Simulation summary

Compound  Space group  System  Method  Remark  top zone-centre optical mode [1/cm]  measured
KN3  P4/mmm, tetragonal  -  GGA-PBEsol  without LO-TO splitting  2179  KN3 (I4/mcm): highest zone-centre phonon 2002 cm⁻¹ (infrared)
ZnTl2Se4  P-42m, tetragonal  -  r²SCAN  without LO-TO splitting  200  -
ordered Ba0.25Sr0.75O  Pm-3m, cubic  (001) in-plane biaxial strain of +2%  GGA-PBEsol  without LO-TO splitting  305  -
Li2TlAlSe4  I-4, tetragonal  -  PET-OMAD-S (machine-learned potential)  without LO-TO splitting  372  -
ordered Cd0.2Hg0.8Te  I-4m2, tetragonal  -  GGA-PBEsol  without LO-TO splitting  146  Cd0.2Hg0.8Te (alloy, F-43m): highest zone-centre phonon 152 cm⁻¹ (film, 300 K, far-infrared reflectivity)
SrMg5  P6/mmm  -  LDA  without LO-TO splitting  315  -
TaPd2Pt  P4/mmm, tetragonal  -  LDA  without LO-TO splitting  211  -
C2Cl4S2  P2_1/c, monoclinic  P = 3 GPa  HSE06+D3(BJ)  without LO-TO splitting  898  -
Sc2SnSi3O11  P1, triclinic  -  rVV10  without LO-TO splitting  1018  -
NiAs-type SnCu  P6_3/mmc, hexagonal  shear strain of +4.5% between the [0001] and [11-20] directions  PET-OMAD-S (machine-learned potential)  without LO-TO splitting  234  -
ordered In0.5Al0.5P  P-4m2, tetragonal  -  SevenNet-0 (machine-learned potential)  without LO-TO splitting  391  -
HgB2C8N8  P-3m1, trigonal  (0001) in-plane biaxial strain of +3%  HSE06+D3  without LO-TO splitting  2407  -
Ti4AsSbBi2  P2/m, monoclinic  -  r²SCAN  without LO-TO splitting  302  -
FeNiAl2  P4/mmm  -  GGA-PBEsol  without LO-TO splitting  393  -
Li2InBr3  P-4m2, tetragonal  P = 4 GPa  r2SCAN+D3(BJ)-ATM  without LO-TO splitting  463  -
YGaH6  R-3m, rhombohedral  (0001) in-plane biaxial strain of +1%  GGA-PBEsol  without LO-TO splitting  1494  -